DFT results

At the DFT (r2SCAN) level, NaScHf2S6 (P-31m) shows an E_form of -1.89 eV atom⁻¹.

According to r2SCAN+U+rVV10, Cu4URuV6O24 (P21/c) has an E_form of -1.93 eV atom⁻¹.

In the lab, KNbO3 (orthorhombic perovskite, Amm2) shows a formation enthalpy of -1336 kJ/mol (powder, 298 K, oxide melt solution calorimetry with thermochemical cycle). According to DFT (r2SCAN), rhombohedral potassium metaniobate (R3m) has an E_form of -2.79 eV atom⁻¹.

At the DFT (r2SCAN) level, VP2O6 (C2/c) shows an E_form of -2.37 eV atom⁻¹.

According to r2SCAN+rVV10, YBi2ScO8 (C2/c) has an E_form of -2.24 eV atom⁻¹.

At the DFT (r2SCAN) level, Ag3VSe4 (P-43m) shows an E_form of -0.39 eV atom⁻¹.

According to DFT (r2SCAN), silver pyrotungstate (Ag2W2O7) (P-1) has an E_form of -1.75 eV atom⁻¹.

At the DFT (r2SCAN) level, K4Ce3O7(O2) (Cm) shows an E_form of -2.55 eV atom⁻¹.

At the HSEsol level, Na20Ag3InGe8Se28 (P1) shows an E_form of -0.83 eV atom⁻¹.

At the vdW-DF-cx level, SiSe (Cmcm) shows an E_form of -0.24 eV atom⁻¹.

At the hybrid DFT (HSE06) level, BiZrO4 (P-1) shows an E_form of -2.21 eV atom⁻¹.

According to DFT (r2SCAN), BaHf(BO3)2 (R-3) has an E_form of -3.21 eV atom⁻¹.

According to DFT (r2SCAN), AgNiF3 (Pnma) has an E_form of -1.85 eV atom⁻¹.

According to r2SCAN+rVV10, Nd3PtCl3 (I4132) has an E_form of -1.97 eV atom⁻¹.

According to DFT (r2SCAN), Ca2AcPI4 (P21/m) has an E_form of -1.80 eV atom⁻¹.

According to DFT (r2SCAN), TmIr4B4 (P42/n) has an E_form of -0.61 eV atom⁻¹.

According to r2SCAN+D4, CuAl2O3(OH) (Cm) has an E_form of -2.32 eV atom⁻¹.

According to r2SCAN+rVV10, Ca2MgCl6 (C2/m) has an E_form of -2.58 eV atom⁻¹.

According to DFT (r2SCAN), Sc2ReSi2 (P4/mbm) has an E_form of -0.76 eV atom⁻¹.

According to DFT (r2SCAN), Cs3YAs2 (Ibam) has an E_form of -0.88 eV atom⁻¹.

According to DFT (r2SCAN), YAc8Sc7O24 (P-1) has an E_form of -3.81 eV atom⁻¹.

According to DFT (r2SCAN), TaCd6Al2 (I4/mmm) has an E_form of 0.03 eV atom⁻¹.

According to DFT (r2SCAN), Sc2WRe5N12 (Amm2) has an E_form of -0.67 eV atom⁻¹.

According to DFT (r2SCAN), NaCl-type terbium monophosphide has an E_form of -1.87 eV atom⁻¹.